{"formula": "IrCoRhV", "sg": "Pmmm", "case": "under biaxial strain of +0.8% in the (001) plane", "xc": "r²SCAN", "average volume per atom [Å³/atom]": 13}
{"formula": "C10H6N4O4", "sg": "Fmmm", "measured": "volume 9.86 Å³/atom (293 K, diffraction)", "xc": "rVV10", "average volume per atom [Å³/atom]": 10}
{"formula": "Mn3Nb2Ta", "sg": "I4/mmm", "case": "I4/mmm ordering, 67% unlike pairs", "xc": "r²SCAN", "average volume per atom [Å³/atom]": 14}
{"formula": "Ga2K2As3", "sg": "P21/c", "measured": "volume 25.95 Å³/atom (diffraction)", "xc": "r²SCAN", "average volume per atom [Å³/atom]": 26}
{"formula": "SrZnSi", "sg": "Pnma", "xc": "MACE-MPA-0 (machine-learned potential)", "average volume per atom [Å³/atom]": 22}
{"formula": "Cd3MgSe2Te2", "sg": "P3m1", "xc": "WC", "average volume per atom [Å³/atom]": 31}
{"formula": "RhNiKCl6", "sg": "P312", "xc": "GGA-PBEsol", "average volume per atom [Å³/atom]": 25}
{"formula": "ScV2", "sg": "P6/mmm", "case": "+1% biaxial strain in the (0001) plane", "xc": "optPBE-vdW", "average volume per atom [Å³/atom]": 17}